r²SCAN run on rhombohedral CaLa3Al6Th4Si6O10 (space group R3m) finished: atomic volume = 18.1 Å³ per atom
r²SCAN+rVV10 run on LiGaGe2N4 (space group I-42m) finished: atomic volume = 10.8 Å³ per atom
r²SCAN run on monoclinic Al3AsS3 (space group Cm) finished: atomic volume = 22.5 Å³ per atom
r²SCAN+rVV10 run on InGeS3 (space group P-31m) finished: atomic volume = 22.5 Å³ per atom
r²SCAN+rVV10 run on cubic PtCuBe2 (space group Fm-3m) finished: atomic volume = 10.5 Å³ per atom
r²SCAN run on Na3NdBi (space group P4/nmm) finished: atomic volume = 38.4 Å³ per atom
r²SCAN+rVV10 run on orthorhombic ZnCl2 (space group Ibam) finished: atomic volume = 25.2 Å³ per atom [experiment: ZnCl2 (P21/c): volume 25.33 Å³/atom (diffraction)]
r²SCAN run on monoclinic LiAg2SbSeS3 (space group Pc) finished: atomic volume = 24.1 Å³ per atom